perovskite potassium trifluorocuprate(II) in I4/mcm, no. 140 was studied in r2SCAN+D3, where its spin moment of Cu equals 0.73 μB. In the lab, it shows an ordered moment of 0.48 μB (polytype a, for Cu).
tenorite (copper monoxide) was studied in r2SCAN+D3, where its spin moment of Cu equals 0.58 μB. As measured, CuO (C2/c) has an ordered moment of 0.6 μB (monoclinic, for Cu).
T′-phase neodymium copper oxide was studied in vdW-DF-cx (remark: 4f moments left out), where its spin moment of Cu equals 0.00 μB. When it is measured, the ordered moment is 0.46 μB (for Cu, 80 K, neutron powder diffraction).
Within r2SCAN+rVV10, green phase CuTm2BaO5 (remark: 4f moments left out) is found to have a spin moment of Cu of 0.63 μB.
orthorhombic Rb2CuCl4 (rubidium tetrachlorocuprate(II)) in Cmce, no. 64 was studied in vdW-DF2, where its spin moment of Cu equals 0.51 μB.
Within r2SCAN+rVV10, haydeeite (Cu3MgO6H6Cl2) is found to have a spin moment of Cu of 0.70 μB.
green phase CuSm2BaO5 was studied in r2SCAN0 (remark: 4f moments left out), where its spin moment of Cu equals 0.76 μB.
Within optB86b-vdW, triclinic CuSO4·5H2O in P-1, no. 2 is found to have a spin moment of Cu of 0.69 μB.
green phase Er-211 was studied in r2SCAN+D4 (remark: 4f moments left out), where its spin moment of Cu equals 0.63 μB.
tolbachite (copper dichloride) was studied in DFT-LDA, where its spin moment of Cu equals 0.00 μB. Experiment gives it an ordered moment of 0.5 μB (monoclinic layered, for Cu, 2 K, neutron powder diffraction).
paramelaconite (Cu4O3) was studied in B3LYP, where its spin moment of Cu equals 0.67 μB. As measured, it has an ordered moment of 0.46 μB (for Cu, on Cu²⁺, the only magnetic site, by neutron diffraction, on a natural single crystal).
Within PBE0, LiCuVO4 in Imma is found to have a spin moment of Cu of 0.76 μB. As measured, it has an ordered moment of 0.31 μB (orthorhombically distorted inverse spinel, single crystal, for Cu, elastic neutron diffraction).
Within HSE06 hybrid DFT, cubic CuAl2O4 (copper(II) aluminate) in Fd-3m, no. 227 is found to have a spin moment of Cu of 0.78 μB.
Within GGA-PBEsol, monoclinic copper difluoride is found to have a spin moment of Cu of 0.60 μB. Experimentally, it has an ordered moment of 0.75 μB (for Cu, at 1.9 K, by neutron diffraction, on a powder).
Within PBE0, green phase CuDy2BaO5 (remark: 4f moments left out) is found to have a spin moment of Cu of 0.71 μB.
Within r2SCAN+D4, orthorhombic yttrium barium cuprate is found to have a spin moment of Cu of 0.40 μB.